Simulation summary

Calculations on Ti₂PdZn (space group P4/mmm, No. 123) (-3% biaxial strain parallel to (001)) with DFT-PBEsol (remark: without LO-TO splitting) yield a highest optical phonon frequency at Γ of 244 cm⁻¹.

Calculations on HfWN₂ (space group P3m1, No. 156) with DFT (r2SCAN) (remark: without LO-TO splitting) yield a highest optical phonon frequency at Γ of 679 cm⁻¹.

With SevenNet-0 (machine-learned potential), we obtain for Sn₂CGe (space group P3m1, No. 156) (remark: doubtful: it relaxed to a cell whose proportions differ from the given one's by over 8%; without LO-TO splitting) a highest optical phonon frequency at Γ of 492 cm⁻¹.

With bond-order (force field), we obtain for CdZnTe2 (space group P3m1) (-3% uniaxial strain along [11-20], other dimensions held) (remark: without LO-TO splitting) a highest optical phonon frequency at Γ of 234 cm⁻¹.

With DFT-PBE, we obtain for Li₂AgSb (space group Cmcm, No. 63) ((001) in-plane biaxial strain of +2.4%, no out-of-plane cell relaxation) (remark: without LO-TO splitting) a highest optical phonon frequency at Γ of 318 cm⁻¹.

With SevenNet-l3i5 (machine-learned potential), we obtain for CdSnAl4O8 (space group F-43m) (remark: without LO-TO splitting) a highest optical phonon frequency at Γ of 714 cm⁻¹.

Calculations on Al₂InGa₃N₃P₃ (space group P31m, No. 157) with MACE-MPA-0 (machine-learned potential) (remark: without LO-TO splitting) yield a highest optical phonon frequency at Γ of 465 cm⁻¹.

Calculations on full-Heusler TiAlRu₂ with MACE-MPA-0 (machine-learned potential) (remark: without LO-TO splitting) yield a highest optical phonon frequency at Γ of 318 cm⁻¹.

With DFT-PBE, we obtain for ZnAg₂Ge (space group Fm3̄m, No. 225) (remark: without LO-TO splitting) a highest optical phonon frequency at Γ of 113 cm⁻¹.

With DFT (r2SCAN), we obtain for NbAl3 (space group Cmmm) (remark: without LO-TO splitting) a highest optical phonon frequency at Γ of 363 cm⁻¹.

With GFN1-xTB (tight binding), we obtain for InGa₅As₆ (space group R3, No. 146) (remark: without LO-TO splitting) a highest optical phonon frequency at Γ of 239 cm⁻¹.

Calculations on ordered Al₀.₇₅In₀.₂₅P (space group P4̄3m, No. 215) (-1% uniaxial strain parallel to [001]) with PBE+D3(BJ) (remark: without LO-TO splitting) yield a highest optical phonon frequency at Γ of 439 cm⁻¹.

With rSCAN, we obtain for CsCl-type RhAl (at a pressure of 12 GPa) (remark: without LO-TO splitting) a highest optical phonon frequency at Γ of 311 cm⁻¹.

With MACE-MPA-0+D3(BJ) (machine-learned potential), we obtain for ordered Mg₀.₇₅Zn₀.₂₅O (space group P4/mmm, No. 123) (at a pressure of 10 GPa) (remark: without LO-TO splitting) a highest optical phonon frequency at Γ of 607 cm⁻¹.

Calculations on Na₃Hg (space group Fm3̄m, No. 225) (at a pressure of 3 GPa) with DFT-PBEsol (remark: without LO-TO splitting) yield a highest optical phonon frequency at Γ of 180 cm⁻¹.

Calculations on ordered SnGe₀.₅Si₁.₅N₄ (space group Pm, No. 6) with SevenNet-l3i5 (machine-learned potential) (remark: without LO-TO splitting) yield a highest optical phonon frequency at Γ of 957 cm⁻¹.

With PET-OMAD-S (machine-learned potential), we obtain for GeSb₂Se₂Te₂ (space group I4̄m2, No. 119) (remark: without LO-TO splitting) a highest optical phonon frequency at Γ of 152 cm⁻¹.

Calculations on rock-salt CaTe (space group Fm3̄m, No. 225) (-2% uniaxial strain parallel to [001]) with DFT (r2SCAN) (remark: without LO-TO splitting) yield a highest optical phonon frequency at Γ of 185 cm⁻¹.

With Tersoff (force field), we obtain for ordered Si₀.₅Ge₀.₅ (space group P3m1, No. 156) (+0.75% biaxial strain parallel to (0001)) (remark: without LO-TO splitting) a highest optical phonon frequency at Γ of 500 cm⁻¹. As measured, Si0.5Ge0.5 (diamond-type random alloy, Fd-3m) has a highest zone-centre phonon of 490 cm⁻¹ (film, 300 K, Raman scattering).

Calculations on CaN2 (space group I4/mmm) with DFT-PBEsol (remark: without LO-TO splitting) yield a highest optical phonon frequency at Γ of 1559 cm⁻¹.

With PET-OMat-S (machine-learned potential), we obtain for RuIr₂Si₆ (space group I4/mmm, No. 139) (remark: without LO-TO splitting) a highest optical phonon frequency at Γ of 353 cm⁻¹.

With PET-OMat-S (machine-learned potential), we obtain for Ta₃VC₄ (space group C2/m, No. 12) (remark: without LO-TO splitting) a highest optical phonon frequency at Γ of 718 cm⁻¹.

Calculations on BaInO₂I (space group Cmcm, No. 63) with SevenNet-0 (machine-learned potential) (remark: without LO-TO splitting) yield a highest optical phonon frequency at Γ of 494 cm⁻¹.

With MACE-MPA-0 (machine-learned potential), we obtain for SbGa3N2AsP (space group Cm) (remark: without LO-TO splitting) a highest optical phonon frequency at Γ of 396 cm⁻¹.